Co5Ti6 (Immm), fixed Co5Al6 cell by DFT (r2SCAN) -> bulk modulus K 253 GPa
Y2AsBi (P4/mmm) by DFT (r2SCAN) -> bulk modulus K 68 GPa
zinc-blende magnesium sulfide by vdW-DF-cx (remark: doubtful: it includes the strain energy of another functional's geometry) -> E − E(P3m1) 2.11 meV per atom
antimony pentachloride (P21/c), 1 GPa by vdW-DF3-opt2 -> hole conductivity effective mass (directional harmonic mean) 2.085 m_e
Ni3Mo2Al (P4/mmm) by MACE-MPA-0 (machine-learned potential) -> formation energy per atom -0.20 eV per atom
sphalerite zinc selenide by PET-MAD-S 1.6 (machine-learned potential) -> V/N 22.7 Å³/atom [experiment: volume = 22.55 Å³/atom (diffraction)]
sodium antimony disulfide (C2/m) by r2SCAN+D3(BJ) -> calculated VBM–CBM gap 0.55 eV [experiment: NaSbS2 (C2/c): optical gap = 1.73 eV (at room temperature, by diffuse reflectance, on a powder)]
vanadium(III) bromide (C2/m), nonmagnetic calculation by rVV10 -> V/N 25.7 Å³/atom
anti-CdI2-type dititanium oxide by MS0 -> DOS within ~0.2 eV of E_F 0.322 states/eV per atom, Fermi-surface average of v_F 4.383 10⁵ m/s
Ti2Si2O7 (C2/m), uniaxial [010] strain of +1.5% by DFT (PBEsol) -> maximum first-shell bond length around titanium 2.096 Å, mean lateral strain ε_lat -0.563 %
Hf2NbTe6 (C2/m) by r2SCAN+D3(BJ) -> formation energy per atom -0.79 eV per atom
CrWTiHf2N5 (Imm2) by BEEF-vdW -> net magnetization 0.18 μ_B/atom